Sn3CuO4 (R3m), at 1 GPa
functional: DFT (LDA)
magnetic moment: 0.00 μB/atom

TaTi2VSi4 (Pmmm)
functional: PET-OMat-S (machine-learned potential)
remark: without LO-TO splitting
highest zone-center phonon: 401 cm-1

LiAlH4 (LAH) (P-43m), -0.75% biaxial strain in the (110) plane
functional: MACE-MPA-0 (machine-learned potential)
volume: 11.4 Å³/atom
measured: unstrained LiAlH4 (P21/c): volume 11.47 Å³/atom (diffraction)

Pt2AgZn (P4/mmm)
functional: DFT-PBE
calculated band gap: 0.00 eV